Crystal	Symmetry	Case	Functional	Remark	Result	observed
HfBr2F2	P4/mmm	(001) surface	HSE06, as a correction to r2SCAN+rVV10	-	ionisation energy calculated with HSE06 8.15 eV; EA (HSE06, most stable surface) 4.33 eV	-
Mg16Ga7AlP8N32	Cm	(010) surface	r2SCAN	-	surface energy per unit area 1.97 J m⁻²	-
CaGa2O4	Pna2_1	-	HSE06	-	V/N 13.2 A^3/atom	volume = 12.69 Å³/atom (diffraction)
Mg8Hg3ZrS12	P1	-	r2SCAN	-	crystal density 3.65 g/cm3; formation energy ΔE_cp relative to the most competing phases 156 meV atom⁻¹; crystal binding energy relative to isolated atoms 3.57 eV atom⁻¹	-
Na2Cu5Si4O14	P-1	-	HSE06	-	calculated smallest direct gap 4.04 eV	-
ZrTiN2	R-3m	-	PBEsol	-	incompressibility 277 GPa	-
Ca2Ni4Ge3P	P4mm	-	RPBE	-	RPBE ΔE_ads(*H) 0.10 eV	-
HoSbTe3	R3m	-	HSE06	4f levels left out	calculated smallest direct gap 1.15 eV	-
Cu2B2SeS3	C2	-	r2SCAN	-	incompressibility 116 GPa	-
Co3PdN	Pm-3m	(310) surface	r2SCAN	-	electron work function 4.41 eV	-
beta-InGaO3	-	-	derived from HSE06, and from the study of doping limits (r2SCAN+rVV10, against HSE06's band edges)	-	doping-limit window width 4.39 eV	-
Li12Pa3MoSe16	P1	-	r2SCAN	-	V/N 21.6 A^3/atom	-